First-principles data

Within PBE, ideal beta-cristobalite GeO₂ (space group Fd-3m, no. 227) is found to have a calculated smallest direct gap of 2.327 eV. Measurements on GeO2 (rutile, P42/mnm) find a band gap of 4.68 eV (10 K, optical absorption).
LiBiHfTiO₆ (space group F-43m, no. 216) was studied in HSE03, where its calculated smallest direct gap equals 2.374 eV.
Within HSE06@PBE, perovskite KMgF₃ (space group Pm-3m, no. 221) (under biaxial strain of +1% in the (001) plane) is found to have a calculated smallest direct gap of 9.702 eV.
W₂SSe₃ (space group Pmn2₁, no. 31) (+3.6% shear deformation between [100] and [010]) was studied in PBEsol, where its calculated smallest direct gap equals 1.192 eV.
Within HSE03, GeSiO₄ (space group P2, no. 3) (at the lattice parameters of SnSiO₄) is found to have a calculated smallest direct gap of 5.216 eV.
Within PBE0@PBE, Ba₃AsSb (space group Pm-3m, no. 221) is found to have a calculated smallest direct gap of 1.264 eV.
Within B3LYP, Cu₂GaAlO₄ (space group P-3m1, no. 164) (under biaxial strain of +2.4% in the (10-10) plane) is found to have a calculated smallest direct gap of 4.298 eV.
Within HSE06@PBE, In₂GaAlO₆ (space group R3, no. 146) (under biaxial strain of +1.5% in the (11-20) plane) is found to have a calculated smallest direct gap of 3.638 eV.